First-principles data

GFN1-xTB (tight binding) gives orthorhombic AlGa3P3N in Amm2, orthorhombic a G_VRH of 36.14 GPa, a VRH Young's modulus of 92.75 GPa, a polycrystalline Poisson's ratio ν (Hill average) of 0.283, a Vickers hardness (empirical model) of 5.457 GPa, a polycrystalline P-wave velocity of 5.782 km/s and a shear sound speed (polycrystalline) of 3.179 km/s.

MACE-MPA-0 (machine-learned potential) predicts that rhombohedral Ga5InB2As8 in R3m, rhombohedral has a ΔEf of -0.1 eV/atom.

rev-vdW-DF2 gives Rb3TlCl4 in I4/mmm an elastic stiffness c13 of 5.05 GPa, an elastic stiffness c33 of 44.95 GPa, an elastic stiffness c44 of 4.50 GPa, a polycrystalline Poisson's ratio ν (Hill average) of 0.296, a polycrystalline P-wave velocity of 2.897 km/s and a shear sound speed (polycrystalline) of 1.558 km/s.

DFT-HSE06 predicts that tetragonal Ni2PdIrSi2 in P4mm, tetragonal has a DOS within ~0.2 eV of EF of 0.242 states/eV per atom, a G_VRH of 78.90 GPa, a VRH Young's modulus of 213.3 GPa, an elastic stiffness c11 of 284.7 GPa, an elastic stiffness c12 of 227.6 GPa and an elastic stiffness c13 of 184.2 GPa.

DFT-r2SCAN gives AlPSe4 in I-4 (on the lattice of AlPS4) an average nearest-neighbor distance of 2.225 Å and an avg. NN distance at the Se site (2 neighbors) of 2.283 Å.

PET-OMAD-S (machine-learned potential) gives tetragonal Al3AgBa in I4mm, tetragonal a ΔEf of -0.2 eV/atom.

DFT-PBEsol gives tetragonal Ag2BaSiSe4 in I-42m, tetragonal (ε_biax = +1.5% in the (001) plane) a strain energy of 3.048 meV/atom and an average in-plane stress (σxx + σyy)/2 (tensile > 0) of 1.297 GPa.

r2SCAN-L predicts that rhombohedral Ga2Te3 in R-3m, rhombohedral (in the In2Te3 lattice) has a DOS within ~0.2 eV of EF of 0.492 states/eV per atom.

DFT-PBEsol gives tetragonal Cu2IrHf in P4/mmm, tetragonal a directionally averaged resistivity–mean free path product of 9.889 10⁻¹⁶ Ω m², a basal-plane ρλ of 7.671 10⁻¹⁶ Ω m², an out-of-plane (c-axis) ρλ product of 23.45 10⁻¹⁶ Ω m², a polycrystalline Poisson's ratio ν (Hill average) of 0.357, a polycrystalline P-wave velocity of 4.368 km/s and a shear sound speed (polycrystalline) of 2.062 km/s.

DFT-r2SCAN predicts that orthorhombic Hg4BeSTe4 in Imm2, orthorhombic has a volume of 31 Å3/atom.

DFT-PBEsol gives rhombohedral TlK2AsBr6 in R3, rhombohedral a me* of 0.36 m_e.

DFT-r2SCAN gives SrYSn4 in I-4m2 an average nearest-neighbor distance of 3.030 Å, a lattice parameter a of 4.352 Å, a lattice parameter c of 19.40 Å and an avg. NN distance at the Sn site (3 neighbors) of 2.900 Å.

HSE06+D3(BJ) predicts that monoclinic Al2Ga2Te5Se in Cm, monoclinic has a volume of 26 Å3/atom.

DFT-PBEsol predicts that GaAl2BN4 in I-42m (at 9 GPa) has a low-frequency dielectric constant of 9.

PET-OMat-S (machine-learned potential) predicts that monoclinic Mo2TiZrN2 in Pm, monoclinic (remark: without LO-TO splitting) has an ω_max(Γ) of 570 cm⁻¹.

r2SCAN+D3(BJ) gives 1T-HfSe2 in P-3m1 a highest Gamma-point phonon wavenumber of the calculated cell of 221.8 cm⁻¹.

OFR2 predicts that tetragonal PdO (+1% strain applied along the [001] axis) has a volume of 12 Å3/atom. Experimentally, unstrained PdO (P42/mmc) has a volume of 12.23 Å³/atom (diffraction).

HSE06+D3(BJ) gives α-NSe (under 0.5 GPa) a lowest ω_opt(Γ) (< 0 if imaginary) of 44.66 cm⁻¹.

DFT-PBEsol gives TiRh2Ga in I4/mmm a volume of 14 Å3/atom.

DFT-PBEsol predicts that RbCaSbI6 in P312 (+0.75% biaxial strain in the (0001) plane) has a volume of 47 Å3/atom.

DFT-HSE06 gives Ba2Li3Al in Cm a calculated electronic band gap of 0.0 eV.

r2SCAN+D3(BJ)-ATM gives tetragonal TaTe4 in P4/mcc, tetragonal a volume of 30 Å3/atom. Experiment gives TaTe4 (P4cc) a volume of 28.89 Å³/atom (diffraction).

PBE0+SOC predicts that tetragonal ordered Zn0.2Hg0.8Se in I-4m2, tetragonal (in the CdHg4Se5 lattice) has a calculated direct band gap of 0.554 eV.

rSCAN predicts that Pd2CuAl3 in P-3m1 has a ΔEf of -0.7 eV/atom.

DFT-r2SCAN predicts that L21 InPd2Zr has a ΔEf of -0.8 eV/atom.

DFT-r2SCAN predicts that CaPtP in P63/mmc has a volume of 20 Å3/atom.

PET-OMat-S (machine-learned potential) gives HfZrVN3 in P63mc a volume of 11 Å3/atom.

MACE-MPA-0 (machine-learned potential) predicts that orthorhombic Bi3Ru5CoMn3 in Imm2, orthorhombic has a ΔEf of 0.2 eV/atom.

r2SCAN+D3(BJ) predicts that triclinic Hg5CdS2Se4 in P1, triclinic (ε_biax = -0.5% in the (001) plane) has a strain energy of 0.314 meV/atom and an average in-plane stress (σxx + σyy)/2 (tensile > 0) of -0.362 GPa.

DFT-PBEsol predicts that trigonal Ga2Cu2SrBa in P-3m1, trigonal (in the BaSrPd2Ga2 lattice) (remark: doubtful) has a Drude plasma frequency for light polarized along c of 3.296 eV.

vdW-DF3-opt1 predicts that trigonal Sn2ZrBa3O9 in P-3m1, trigonal has a volume of 14 Å3/atom.

revTPSS gives rhombohedral AlBiO3 in R-3, rhombohedral (remark: doubtful: it includes the strain energy of another functional's geometry) a ΔEf of -2.1 eV/atom.